Calculated properties

DFT-PBEsol gives ordered Mg0.25Zn0.75S (space group Amm2, No. 38) (remark: without LO-TO splitting) a highest-frequency Γ mode without LO–TO splitting of 386 cm-1.
MACE-MPA-0 (machine-learned potential) predicts that ZrNiCu (space group I4mm) (on the lattice of TiNiCu) (remark: without LO-TO splitting) has a highest-frequency Γ mode without LO–TO splitting of 268 cm-1.
DFT-PBEsol predicts that Sr2Rh3Al (space group R-3m) (remark: without LO-TO splitting) has a highest-frequency Γ mode without LO–TO splitting of 292 cm-1.
DFT-PBEsol gives InRhIrTi (space group I-4m2, No. 119) (biaxially strained by +0.5% in the (001) plane) (remark: without LO-TO splitting) a highest-frequency Γ mode without LO–TO splitting of 237 cm-1.
DFT-PBEsol predicts that InPd2Y (space group P6_3/mmc, No. 194) (at 9 GPa) (remark: without LO-TO splitting) has a highest-frequency Γ mode without LO–TO splitting of 207 cm-1.
DFT-PBEsol predicts that ordered BeCd0.5Zn0.5TeSe (space group Pmm2, No. 25) (remark: without LO-TO splitting) has a highest-frequency Γ mode without LO–TO splitting of 472 cm-1.
r²SCAN+D3(BJ)-ATM predicts that FrAuSe (space group Cmcm) (remark: without LO-TO splitting) has a highest-frequency Γ mode without LO–TO splitting of 242 cm-1.
DFT-r2SCAN predicts that antiperovskite SnCa3O (ε_biax = +1.5% in the (111) plane, all other strains zero) (remark: without LO-TO splitting) has a highest-frequency Γ mode without LO–TO splitting of 285 cm-1.
DFT-HSE06 predicts that MoTaGe2Si2 (space group Amm2, No. 38) (remark: without LO-TO splitting) has a highest-frequency Γ mode without LO–TO splitting of 347 cm-1.
rVV10 predicts that ordered BiTeI0.75Cl0.25 (space group Cm, No. 8) (remark: without LO-TO splitting) has a highest-frequency Γ mode without LO–TO splitting of 158 cm-1.
DFT-HSE06 predicts that α-lithium boron nitride (at 15 GPa) (remark: without LO-TO splitting) has a highest-frequency Γ mode without LO–TO splitting of 1838 cm-1.
DFT-PBEsol gives beta-WB (space group Cmcm) (+1% uniaxial strain along [001], other dimensions held) (remark: without LO-TO splitting) a highest-frequency Γ mode without LO–TO splitting of 649 cm-1.
MACE-MPA-0 (machine-learned potential) gives Ti6C5 (space group C2/m, No. 12) (remark: without LO-TO splitting) a highest-frequency Γ mode without LO–TO splitting of 709 cm-1.
SevenNet-0 (machine-learned potential) gives delafossite CuInO2 (space group R-3m) (remark: without LO-TO splitting) a highest-frequency Γ mode without LO–TO splitting of 643 cm-1. Measurements on CuInO2 (R-3m) find a highest zone-centre phonon of 678 cm⁻¹ (3-layer polytype, powder, Raman).
DFT-PBEsol predicts that Li3ClI2 (space group Imm2) (+0.75% biaxial strain in the (001) plane) (remark: without LO-TO splitting) has a highest-frequency Γ mode without LO–TO splitting of 358 cm-1.
DFT-PBEsol gives AuCu2Y2Ca (space group I4mm, No. 107) (fixed CaY2Pt2Au cell) (remark: without LO-TO splitting) a highest-frequency Γ mode without LO–TO splitting of 204 cm-1.
GFN1-xTB (tight binding) gives Ti6SeO5 (space group P-62m, No. 189) (ε_biax = +2% in the (10-10) plane, all other strains zero) (remark: without LO-TO splitting) a highest-frequency Γ mode without LO–TO splitting of 344 cm-1.
DFT-r2SCAN predicts that Pt5Ta (space group Cmmm, No. 65) (at 4 GPa) (remark: without LO-TO splitting) has a highest-frequency Γ mode without LO–TO splitting of 185 cm-1.
HSE03 predicts that HfZr2 (space group P6/mmm) (-1.5% biaxial strain in the (0001) plane, other dimensions held) (remark: without LO-TO splitting) has a highest-frequency Γ mode without LO–TO splitting of 165 cm-1.
MACE-MPA-0+D3(BJ) (machine-learned potential) gives Bi3S3O2 (space group I4/mmm, No. 139) (remark: without LO-TO splitting) a highest-frequency Γ mode without LO–TO splitting of 569 cm-1.
vdW-DF3-opt1 gives zinc-blende indium nitride (ε_biax = -4.5% in the (110) plane, all other strains zero) (remark: without LO-TO splitting) a highest-frequency Γ mode without LO–TO splitting of 530 cm-1. Experiment gives InN (F-43m) a highest zone-centre phonon of 457 cm⁻¹ (film, Raman scattering).
HSEsol predicts that Na3O4F (space group I4/mmm, No. 139) (remark: without LO-TO splitting) has a highest-frequency Γ mode without LO–TO splitting of 1286 cm-1.
GFN1-xTB (tight binding) predicts that MoNbS3Se (space group P3m1, No. 156) (uniaxial [11-20] strain of +1.5%, laterally clamped) (remark: doubtful: it relaxed to a cell whose proportions differ from the given one's by over 8%; without LO-TO splitting) has a highest-frequency Γ mode without LO–TO splitting of 362 cm-1.
PET-OMAD-S (machine-learned potential) gives ordered Al0.25Sc0.25In0.5N (space group Cm, No. 8) (remark: without LO-TO splitting) a highest-frequency Γ mode without LO–TO splitting of 616 cm-1.